DFT results

compound; space group; case; lab value; functional; remark; result
trigonal Pb3Cl2Br4; #164; -; -; HSE06; -; "onset of strong absorption (10 per μm) 4.488 eV; reflectance at 589 nm 14.37 %; refractive index at 589 nm 2.221; extinction coefficient at 589 nm 0.000; refractive index at 193 nm 2.392; extinction coefficient at 193 nm 2.424"
CsK2Au3Sb2; R-3m; -; -; r2SCAN+D3(BJ); -; "onset of strong absorption (10 per μm) 1.779 eV; reflectance at 589 nm 42.48 %; refractive index at 589 nm 4.184; extinction coefficient at 589 nm 1.490; refractive index at 193 nm 1.331; extinction coefficient at 193 nm 1.283"
monoclinic SrCa4MgSe6; #12; -; -; DSH; -; "onset of strong absorption (10 per μm) 4.633 eV; reflectance at 589 nm 14.86 %; refractive index at 589 nm 2.255; extinction coefficient at 589 nm 0.000; refractive index at 193 nm 2.741; extinction coefficient at 193 nm 1.309"
orthorhombic Cs4Li2PBi; #38; -; -; DD-RSH-CAM; -; "onset of strong absorption (10 per μm) 2.345 eV; reflectance at 589 nm 26.77 %; refractive index at 589 nm 3.127; extinction coefficient at 589 nm 0.219; refractive index at 193 nm 1.052; extinction coefficient at 193 nm 0.973"
monoclinic Mg4ZnCdSe6; #5; -; -; HSE06; -; "onset of strong absorption (10 per μm) 3.648 eV; reflectance at 589 nm 22.15 %; refractive index at 589 nm 2.778; extinction coefficient at 589 nm 0.009; refractive index at 193 nm 2.160; extinction coefficient at 193 nm 2.377"
orthorhombic ZnGeP2; #25; -; ZnGeP2 (I-42d): refractive index 3.14 (at 2300 nm); PBEsol; -; "onset of strong absorption (10 per μm) 1.550 eV; reflectance at 589 nm 34.68 %; refractive index at 589 nm 3.752; extinction coefficient at 589 nm 0.627; refractive index at 193 nm 1.393; extinction coefficient at 193 nm 2.637"
orthorhombic BeZn3TeS3; #46; -; -; HSE06; -; "onset of strong absorption (10 per μm) 4.157 eV; reflectance at 589 nm 18.64 %; refractive index at 589 nm 2.520; extinction coefficient at 589 nm 0.007; refractive index at 193 nm 3.348; extinction coefficient at 193 nm 2.095"
monoclinic CaTiP2O8; #12; +1.2% biaxial strain parallel to (100); -; HSE06; -; "onset of strong absorption (10 per μm) 4.701 eV; reflectance at 589 nm 8.530 %; refractive index at 589 nm 1.825; extinction coefficient at 589 nm 0.000; refractive index at 193 nm 1.848; extinction coefficient at 193 nm 0.294"
tetragonal Sr2HfTiO6; #123; pressurized to 2.5 GPa; -; r2SCAN; -; "onset of strong absorption (10 per μm) 3.647 eV; reflectance at 589 nm 15.16 %; refractive index at 589 nm 2.275; extinction coefficient at 589 nm 0.000; refractive index at 193 nm 2.127; extinction coefficient at 193 nm 0.571"
2H β-GaSe; -; uniaxially strained by -0.5% along [0001]; unstrained GaSe (phase not stated): refractive index 3 (at 514 nm); HSE06+D3; -; "onset of strong absorption (10 per μm) 3.619 eV; reflectance at 589 nm 22.05 %; refractive index at 589 nm 2.770; extinction coefficient at 589 nm 0.028; refractive index at 193 nm 2.048; extinction coefficient at 193 nm 2.134"
orthorhombic GeZrF6; #67; -; -; PBEsol; -; "onset of strong absorption (10 per μm) 5.307 eV; reflectance at 589 nm 8.424 %; refractive index at 589 nm 1.818; extinction coefficient at 589 nm 0.000; refractive index at 193 nm 1.802; extinction coefficient at 193 nm 0.546"
rhombohedral Ag3TiF7; #160; -; -; revTPSS; -; "onset of strong absorption (10 per μm) 2.457 eV; reflectance at 589 nm 15.36 %; refractive index at 589 nm 2.273; extinction coefficient at 589 nm 0.169; refractive index at 193 nm 1.942; extinction coefficient at 193 nm 0.654"
post-perovskite MgGeO3; -; -1% biaxial strain parallel to (100); unstrained MgGeO3 (phase not stated): refractive index 1.759 (at 589 nm, greatest principal value); r2SCAN; -; "onset of strong absorption (10 per μm) 5.314 eV; reflectance at 589 nm 9.855 %; refractive index at 589 nm 1.915; extinction coefficient at 589 nm 0.000; refractive index at 193 nm 2.150; extinction coefficient at 193 nm 0.225"
cubic K2RbAsF6; #225; -; -; HSE06; -; "onset of strong absorption (10 per μm) 5.434 eV; reflectance at 589 nm 3.687 %; refractive index at 589 nm 1.475; extinction coefficient at 589 nm 0.000; refractive index at 193 nm 2.037; extinction coefficient at 193 nm 0.411"
monoclinic MgK2SiTeSe3; #8; cell parameters taken from MgTl2SiTeSe3; -; AK13; -; "onset of strong absorption (10 per μm) 4.040 eV; reflectance at 589 nm 13.85 %; refractive index at 589 nm 2.186; extinction coefficient at 589 nm 0.000; refractive index at 193 nm 2.251; extinction coefficient at 193 nm 1.481"
trigonal NaFeO6I; #149; pressurized to 5 GPa; -; rMGGAC; -; "onset of strong absorption (10 per μm) 2.572 eV; reflectance at 589 nm 17.34 %; refractive index at 589 nm 2.427; extinction coefficient at 589 nm 0.000; refractive index at 193 nm 1.514; extinction coefficient at 193 nm 0.879"
rhombohedral Ba3ZnSe4; #167; -; -; B1WC; -; "onset of strong absorption (10 per μm) 3.525 eV; reflectance at 589 nm 16.45 %; refractive index at 589 nm 2.365; extinction coefficient at 589 nm 0.000; refractive index at 193 nm 2.413; extinction coefficient at 193 nm 1.846"
orthorhombic Lu3FeO6; #36; cell parameters taken from La3FeO6; -; r2SCAN; doubtful: a control may not isolate what it is meant to, or may not be quite as described; onset of strong absorption (10 per μm) 3.426 eV
Cs2TiF2I4; C2/m; on the lattice of Cs2TiF2Br4; -; HSEsol; -; "onset of strong absorption (10 per μm) 1.697 eV; reflectance at 589 nm 15.54 %; refractive index at 589 nm 2.162; extinction coefficient at 589 nm 0.491; refractive index at 193 nm 2.125; extinction coefficient at 193 nm 0.292"
trigonal KNaZnCdSbAs; #156; -; -; HSE06; -; "onset of strong absorption (10 per μm) 1.724 eV; reflectance at 589 nm 29.91 %; refractive index at 589 nm 3.311; extinction coefficient at 589 nm 0.559; refractive index at 193 nm 1.291; extinction coefficient at 193 nm 1.490"
Sr3MoO6; C2/m; at 10 GPa; -; evGW@r2SCAN; -; "onset of strong absorption (10 per μm) 5.180 eV; reflectance at 589 nm 11.93 %; refractive index at 589 nm 2.055; extinction coefficient at 589 nm 0.000; refractive index at 193 nm 2.229; extinction coefficient at 193 nm 1.456"
tetragonal AgAlGeS4; #82; +2% axial strain along [001] at fixed cross-section; -; TASK; -; "onset of strong absorption (10 per μm) 3.343 eV; reflectance at 589 nm 16.21 %; refractive index at 589 nm 2.348; extinction coefficient at 589 nm 0.000; refractive index at 193 nm 2.596; extinction coefficient at 193 nm 1.381"
PbFCl-type BiOBr; -; -4.5% biaxial (001) strain at constant perpendicular cell length; BiOBr (layered BiOBr, P4/nmm): refractive index 2.2 (nanostructure, at 1550 nm, in the basal plane, spectral ellipsometry); r2SCAN+D3(BJ); -; "onset of strong absorption (10 per μm) 4.059 eV; reflectance at 589 nm 20.89 %; refractive index at 589 nm 2.683; extinction coefficient at 589 nm 0.000; refractive index at 193 nm 2.329; extinction coefficient at 193 nm 2.161"
Tl4CdHgS4; P2/m; on the lattice of Tl4CdHgSe4; -; PBEsol; -; "onset of strong absorption (10 per μm) 1.865 eV; reflectance at 589 nm 37.67 %; refractive index at 589 nm 4.022; extinction coefficient at 589 nm 0.768; refractive index at 193 nm 1.162; extinction coefficient at 193 nm 1.778"
orthorhombic ThTlCuSe3; #63; -; -; PBEsol; -; "onset of strong absorption (10 per μm) 2.408 eV; reflectance at 589 nm 34.49 %; refractive index at 589 nm 3.842; extinction coefficient at 589 nm 0.122; refractive index at 193 nm 1.444; extinction coefficient at 193 nm 2.069"
Pb3SeTe2; I4/mmm; -; -; HSE06; -; "onset of strong absorption (10 per μm) 1.620 eV; reflectance at 589 nm 58.94 %; refractive index at 589 nm 6.628; extinction coefficient at 589 nm 2.527; refractive index at 193 nm 1.162; extinction coefficient at 193 nm 1.173"
cotunnite HfO2; -; -; HfO2 (phase not stated): refractive index 1.95 (infrared); BEEF-vdW; -; "onset of strong absorption (10 per μm) 5.061 eV; reflectance at 589 nm 17.40 %; refractive index at 589 nm 2.432; extinction coefficient at 589 nm 0.000; refractive index at 193 nm 3.207; extinction coefficient at 193 nm 1.017"
chalcopyrite CdGeP2; #122; +2.4% biaxial (110) strain at constant perpendicular cell length; unstrained CdGeP2 (chalcopyrite, I-42d): refractive index 3.15 (at 10600 nm); HLE17; -; "onset of strong absorption (10 per μm) 1.901 eV; reflectance at 589 nm 39.42 %; refractive index at 589 nm 4.062; extinction coefficient at 589 nm 1.093; refractive index at 193 nm 1.539; extinction coefficient at 193 nm 2.213"
tetragonal NaHSe; #99; -; -; r2SCAN+D3(BJ); -; "onset of strong absorption (10 per μm) 4.331 eV; reflectance at 589 nm 8.808 %; refractive index at 589 nm 1.844; extinction coefficient at 589 nm 0.000; refractive index at 193 nm 2.302; extinction coefficient at 193 nm 0.982"
trigonal Zn2Cd6S7Se; #156; -; -; HSE06; -; "onset of strong absorption (10 per μm) 3.630 eV; reflectance at 589 nm 17.79 %; refractive index at 589 nm 2.457; extinction coefficient at 589 nm 0.071; refractive index at 193 nm 2.480; extinction coefficient at 193 nm 1.412"
orthorhombic Ba2CdPBi; #36; -; -; SCAN+rVV10; -; "onset of strong absorption (10 per μm) 1.711 eV; reflectance at 589 nm 41.21 %; refractive index at 589 nm 4.217; extinction coefficient at 589 nm 1.214; refractive index at 193 nm 1.205; extinction coefficient at 193 nm 1.728"
orthorhombic AgAlO2; #33; -; -; PBEsol; -; "onset of strong absorption (10 per μm) 3.566 eV; reflectance at 589 nm 13.62 %; refractive index at 589 nm 2.154; extinction coefficient at 589 nm 0.165; refractive index at 193 nm 2.076; extinction coefficient at 193 nm 0.887"